DFT results

Crystal	Symmetry	Case	Functional	Volume per atom [Å³ per atom]	measured
SnSi6C7	No. 160	-1% equibiaxial strain in (11-20)	DFT-PBE	11	-
ScLiAs2O7	No. 5	+2.4% [100] uniaxial strain	PET-OMAD-S (machine-learned potential)	13	-
ScMgSe2I	No. 119	-	LAK	30	-
MoTiSe2Te2	No. 6	at 1 gigapascals	PBE+D3(BJ)	22	-
Sc2Sb2S3Se3	No. 160	at 1 gigapascals	optB88-vdW	24	-
Cd4SSe3	No. 47	-	MACE-MPA-0 (machine-learned potential)	23	-
Pd2KO3	No. 166	+1% equibiaxial strain in (0001)	DFT-PBE	18	unstrained Pd2KO3 (R-3m): volume = 16.66 Å³/atom (293 K, diffraction)
SiC	No. 51	-	DFT-PBEsol	11	SiC (27-layer polytype, R3m): volume = 10.34 Å³/atom (diffraction)